First-principles data

rVV10 gives cubic strontium hafnate (under 4.5 GPa pressure) a theoretical Eg (direct) of 4.013 eV. Experimentally, SrHfO3 (Pnma) has a band gap of 6.1 eV (film, spectroscopic ellipsometry).
DFT-PBE gives orthorhombic lanthanum lutetium oxide (+1.5% [010] uniaxial strain) a longest Lu–neighbour distance in the first coordination sphere of 2.261 Å and a mean transverse normal strain of -0.393 %.
DFT-PBEsol gives VNbO4 in Cmmm, #65 a magnetization M of 0.31 μB/atom.
DFT-PBE predicts that Tl3Al in P-6m2, #187 (under 0.5 GPa pressure) has a ΔV/V of -1.626 %.
HSE06@PBE gives a two-dimensional crystal of SnSe (tin selenide) (under an in-plane biaxial strain of -1%) an electron affinity of 3.26 eV.
PBE+D3 gives a two-dimensional crystal of H2ZnO2 (under an in-plane biaxial strain of +0.5%) a theoretical Eg (direct) of 2.953 eV.
rev-vdW-DF2 predicts that Ti4SSe6Te in P3m1, #156 has a formation energy per atom of -1.15 eV per atom.
PET-MAD-S 1.6 (machine-learned potential) gives NaBiTi2O6 in R3 (+0.8% uniaxial strain along [0001]) an E(ε) − E(0) of 0.362 meV atom⁻¹ and a longitudinal stress in uniaxial tension (+) or compression (−) of 1.225 GPa.
PET-OMat-S (machine-learned potential) predicts that CrNiTe2 in R3m, #160 has a lowest optical phonon frequency at Γ (imaginary shown as negative) of 26.29 cm-1.
Stillinger-Weber (force field) predicts that CdZn4S4Te in R3m, #160 ((0001)-plane biaxial strain: +1%) has a volume of 22.9 Å^3/atom.
PET-OMAD-S (machine-learned potential) gives TaSiC2 in P3m1, #156 (ordering with P3m1 symmetry, 12% of pairs unlike) an energy relative to the P3m1 ordering with 25% unlike pairs of -49.71 meV atom⁻¹.
PBE+D3(BJ) predicts that K2AgGaF6 in Fm-3m, #225 (in the K2AgInF6 lattice) has a theoretical Eg (direct) of 2.339 eV.
vdW-DF-C09 predicts that face-centered cubic iridium (under 4.5 GPa pressure) has an electronic density of states near the Fermi level (within about 0.2 eV) of 0.906 states/eV per atom, a mean Fermi velocity ⟨vF⟩ of 8.011 10⁵ m/s, a direction-averaged Drude plasma frequency of 10.87 eV and a (ρλ)_avg over directions of 3.632 10⁻¹⁶ Ω m². Experiment gives Ir (Fm-3m) a product of resistivity and mean free path of 3.8 10⁻¹⁶ Ω m² (film, 295 K, by Fuchs' model, Fuchs-Sondheimer fit of resistivity against thickness).
DFT-PBE gives ZnZr2NiIn in Cmmm, #65 (under 5 GPa pressure) a longest Zr–neighbour distance in the first coordination sphere of 2.798 Å and a ΔV/V of -4.026 %.
PET-MAD-S 1.6+D3(BJ) (machine-learned potential) gives LiNbO3-type lithium tantalate (+1.5% [11-20] uniaxial strain, lateral dimensions fixed) (remark: without LO-TO splitting) a maximum zone-center phonon frequency (no LO-TO splitting) of 907 cm-1.
BLYP gives double perovskite Ba2ScNbO6 in Fm-3m a volume of 14.8 Å^3/atom.
DFT-r2SCAN gives Sn3SiO8 in C2/m (-0.5% biaxial strain in the (001) plane) an electron effective mass of 0.26 mₑ.
DFT-HSE06 gives PbCdSeTe in R3m, #160 a theoretical Eg (direct) of 1.230 eV.
DFT-PBE predicts that Na2H2SbCl in Pm, #6 has an a of 4.337 Å, a cell length b of 4.031 Å, a unit-cell edge length c of 8.019 Å, a density ρ of 2.436 g/cc, a mean nearest-neighbour (NN) spacing of 2.249 Å and a conventional unit cell angle β of 93.79 °.
DFT-PBE gives Ni2AuAg in C2/m, #12 (↑↓↑↓ spin stacking of (100) planes) an electronic density of states near the Fermi level (within about 0.4 eV) of 1.125 states/eV per atom, a largest atomic spin magnetic moment of 0.383 μ_B and an E − E(FM start) of -0.16 meV per Ni atom.
DFT-PBEsol gives GaAlPSb in Pmm2 (-1% biaxial strain in the (010) plane) an E(ε) − E(0) of 2.077 meV atom⁻¹ and a half-trace of the in-plane stress tensor (compression negative) of -1.382 GPa.
DFT-PBEsol gives Hg2ZnS2Se in I-4m2, #119 a volume of 24.3 Å^3/atom.
DFT-r2SCAN gives Fe6CuSn4 in R-3m, #166 (under 20 GPa pressure) a magnetization M of 1.19 μB/atom.
SevenNet-l3i5+D3(BJ) (machine-learned potential) predicts that KNaFeF4 in I4mm (-1% uniaxial strain along [001]) has a volume of 15.2 Å^3/atom.